DFT results

compound; symmetry; measured; functional; remark; result
Cs2PO3; C2/m, no. 12; -; r2SCAN meta-GGA; -; ΔE_f -2.3 eV per atom
LuInS3; Cmc2_1, no. 36; -; r2SCAN meta-GGA; -; "crystallographic density D_x 5.00 g/cc; decomposition energy (negative if stable) 31 meV/atom; cohesive energy per atom 4.63 eV per atom"
RbCaI3; Pnma, no. 62; -; HSE06 hybrid DFT; -; calculated energy band gap 4.5 eV
Sc3BBi; Pm-3m; -; r2SCAN+rVV10; -; "crystallographic density D_x 5.82 g/cc; decomposition energy (negative if stable) 20 meV/atom; cohesive energy per atom 4.96 eV per atom; density of states at the Fermi level 0.55 per eV per atom"
β-TaRu; -; volume = 16.19 Å³/atom (diffraction); DFT (PBE); -; mean atomic volume 16 Å3/atom
Y2CF2; P-3m1, no. 164; -; r2SCAN meta-GGA; -; ΔE_f -2.7 eV per atom
layer of CdS on +0%-strained GaAs, starting with the anion plane; -; -; our DFT code (r2SCAN); positive if it keeps its carrier in the second material; "valence band offset 0.756 eV; CB offset -0.0923 eV"
CdB2O4; P6_3, no. 173; -; PBE0; -; PBE0 band gap 6.10 eV
Pd/Pd(100) at +2% strain, 350 K and 0.02 ML/s; -; -; PBE barriers and bonds in kinetic Monte Carlo; -; "log₁₀ of the nucleation density in islands/cm² 13.03; exposed seed fraction at a nominal coverage of 1 ML 12.9 %"
beryllium-doped GaAs with a dopant concentration of 10^18.35 cm⁻³, annealed at 575 °C after growth at 575 °C, an anion share of 0.5 and a hydrogen partial pressure of 10^−0.5 bar; -; -; VASP (PBEsol); -; "log10 of the hole concentration in cm⁻³ 18.35; E_A − E_V 0.0202 eV; log10 of the solubility limit in cm⁻³ 20.45; solute supersaturation Δμ -0.740 eV"
LaLuTe3; Fddd, no. 70; -; r2SCAN+rVV10; -; "crystallographic density D_x 6.42 g/cc; decomposition energy (negative if stable) 82 meV/atom; cohesive energy per atom 4.91 eV per atom"
Fe2PdCuSb2; Pmma, no. 51; -; r2SCAN meta-GGA; -; mean atomic volume 17 Å3/atom